At the HSE06 level, Sr2ScGaO5 (Ima2) shows a theoretical Eg of 4.51 eV.

According to diffusion Monte Carlo on cohesion (with LDA's fixed nodes), HAsO3 (P-1) has a DMC cohesive energy of 3.93 eV/atom.

According to r²SCAN, a (100) slab of V₈MoTc₂ (C2/m) has an E_vac − EF of 3.76 eV.

At the the Wannier-Mott model (on r²SCAN's masses and permittivity) level, MgIn₂C₂ (P3̄m1) (remark: by the Wannier-Mott model) shows a theoretical binding energy of the exciton associated with the optical gap of 0.00 eV.

According to r²SCAN, Rb₂CrF₆ (I4/mmm) has a theoretical direct gap Eg^dir of 0.83 eV.

At the DD-r²SCANH with spin-orbit coupling level, Ba₃In₂O₆ (I4/mmm) shows an Eg^dir − Eg (DD-r2SCANH) of 0.72 eV.

According to AFQMC on cohesion (against r²SCAN), CsLiZnO₂ (I4̄m2) has an auxiliary-field quantum Monte Carlo correction to the cohesive energy of 0.01 eV/atom.

According to r²SCAN, MgTi₄N₅ (Immm) has a bulk elastic modulus of 269 GPa.

At the G₀W₀@r²SCAN, before the exciton level, scheelite-type CaMoO₄ shows a theoretical fundamental gap from G0W0 without electron–hole interaction of 5.71 eV.

According to r²SCAN, Ag3ZrTe4 (Pm) has a formation energy per atom of -0.34 eV/atom.

At the HSE06 level, LiGaSi₂O₆ clinopyroxene (C2/c) shows a theoretical Eg of 6.52 eV.

According to r²SCAN, Co₈GeSi₂ (Immm) has a shear modulus of 70 GPa and a tensile modulus of 188 GPa.

At the r²SCAN level, the (101) surface of SrO2 (Immm) (remark: perhaps lowered by a distortion) shows a surface energy of 0.48 J m-2.

According to HSE06, Ag2O3 (Fdd2) has a theoretical direct gap Eg^dir of 1.96 eV.

According to AFQMC on cohesion (with the RPA's size correction), cubic Rb₂KInF₆ has an E_coh (AFQMC) of 3.99 eV/atom and a ratio of the correlation contribution to the total cohesive energy of 30 %.

At the r²SCAN level, dolomite-type SrSn(BO₃)₂ shows a density of 4.51 g/cm^3, a ΔE vs. competing phases of -22 meV/atom and an atomisation energy per atom of 6.04 eV/atom.

According to AMSET (on r²SCAN's bands), GaAlSeS₂ (Cmc2₁) has an electron mobility μn in the solar cell of 102.5 cm²/(V s) and a μh in the photovoltaic cell of 28.5 cm²/(V s).

At the r²SCAN level, Ti₃TaAl₂C₂ (P3m1) shows a density of 6.00 g/cm^3, a ΔE vs. competing phases of 2 meV/atom, an atomisation energy per atom of 6.32 eV/atom and a DOS at the Fermi level of 0.34 per eV per atom.

According to r²SCAN, the (041) surface of Ti2NbAl (Cmcm) has an E_vac − EF of 3.89 eV.

At the HSE06 level, CsTb₂CuSe₄ (Cmcm) (remark: 4f levels left out) shows a theoretical direct gap Eg^dir of 1.90 eV.

In the lab, CuSeO3 (P-1) shows a volume of 13.20 Å³/atom (diffraction). At the r²SCAN level, CuSeO3 (P-1) shows a V/N of 13.5 A^3/atom.

At the r²SCAN level, a (210) slab of BaNi₂Zn₉ (I4₁/amd) (non-spin-polarized) shows a surface energy of 1.03 J m-2.

At the G0W0 with spin-orbit coupling level, ZnAl₂Se₂S₂ (C2) shows a theoretical Eg of 4.21 eV.

At the PBEsol+DMFT at 600 K with a fixed double counting, paramagnetic level, Zr₂Fe₃Ga (P6₃/mmc) shows a DMFT spectral gap in the paramagnetic state of 0.0 eV, a mass enhancement m*/m from DFT+DMFT of 2.80, a linear specific-heat coefficient γ (DMFT, per f.u.) of 118.4 mJ/(mol K²), a largest instantaneous local magnetic moment along one axis from DMFT of 2.09 Bohr magnetons and a largest long-lived local moment of the paramagnet along a single axis from dynamical mean-field theory of 1.10 Bohr magnetons.